Computed values

r2SCAN run on Pt5S4 in P21/c, #14 finished: energy of formation = -0.41 eV per atom
r2SCAN run on Co4GeO8 in F-43m finished: energy of formation = -1.37 eV per atom
r2SCAN+rVV10 run on AuRuSc2 in Fm-3m, #225 finished: energy of formation = -0.70 eV per atom
r2SCAN run on LaNdZr2O7 in Imma finished: energy of formation = -3.77 eV per atom
r2SCAN+rVV10 run on HP8Zr24 in P2, #3 finished: energy of formation = -0.96 eV per atom
r2SCAN run on Ga4Ge2RhSr in P4/mmm, #123 finished: energy of formation = -0.46 eV per atom
r2SCAN run on Ca16NiO32Si7 in P1, #1 finished: energy of formation = -3.16 eV per atom
r2SCAN+rVV10 run on ordered W0.875Mo0.125Se2 in P-6m2, #187 finished: energy of formation = -0.63 eV per atom
r2SCAN run on Zr2Fe3Si in Cmcm finished: energy of formation = -0.43 eV per atom
r2SCAN run on Al2Se3 in Cc finished: energy of formation = -1.01 eV per atom [observed: formation enthalpy -566.8 kJ/mol, or -1.175 eV/atom (powder, 298 K, tabulated standard enthalpy of formation)]
HSE06 run on Ge2Mg2P3Sb in C2, #5 finished: energy of formation = -0.29 eV per atom
PBEsol run on perovskite CaNbO3 finished: energy of formation = -2.90 eV per atom
r2SCAN+rVV10 run on S3SrTe in Pna21, #33 finished: energy of formation = -1.01 eV per atom
r2SCAN run on Hf2O12RbSb3 in R-3c, #167 finished: energy of formation = -2.17 eV per atom
r2SCAN run on GeIrMg2 in P63/mmc, #194 finished: energy of formation = -0.53 eV per atom
r2SCAN+rVV10 run on CrTe5 in P2/m finished: energy of formation = -0.14 eV per atom
r2SCAN+rVV10 run on CoLiSiTi in F-43m, #216 finished: energy of formation = -0.59 eV per atom
HSE06+D3 run on AlCu2GaTe4 in I-4, #82 finished: energy of formation = -0.38 eV per atom
r2SCAN run on Fe5Ge2 in R-3m, #166 finished: energy of formation = 0.02 eV per atom
r2SCAN+U run on Ca3O12V5 in R-3c, #167 finished: energy of formation = -2.85 eV per atom
r2SCAN run on Ti2Zn2In in Cmmm finished: energy of formation = -0.24 eV per atom
r2SCAN run on Cu4Hg8AuGa3S16 in I-4 finished: energy of formation = -0.36 eV per atom
r2SCAN+rVV10 run on C2MnS4Ta4 in P2/m, #10 finished: energy of formation = -1.05 eV per atom
r2SCAN run on MgPdSn in F-43m, #216 finished: energy of formation = -0.55 eV per atom
r2SCAN+rVV10 run on Cs2Sb3Te6 in C2/m finished: energy of formation = -0.46 eV per atom
r2SCAN+rVV10 run on HfCd7Sb16 in I222 finished: energy of formation = 0.01 eV per atom
r2SCAN+U run on Mo2O6V in Pmn21, #31 finished: energy of formation = -2.18 eV per atom
r2SCAN+rVV10 run on O7Sc5 in C2/m, #12 finished: energy of formation = -3.76 eV per atom
r2SCAN run on Cr3Fe3Li4O16Sb2 in Cm, #8 finished: energy of formation = -2.03 eV per atom
r2SCAN+rVV10 run on Ag2GaSe3 in Cc, #9 finished: energy of formation = -0.31 eV per atom
HSE06 run on Ag7Al8KO16 in P-6m2, #187 finished: energy of formation = -2.04 eV per atom
r2SCAN+rVV10 run on Nd4Te3Zn in Pm-3m, #221 finished: energy of formation = -1.34 eV per atom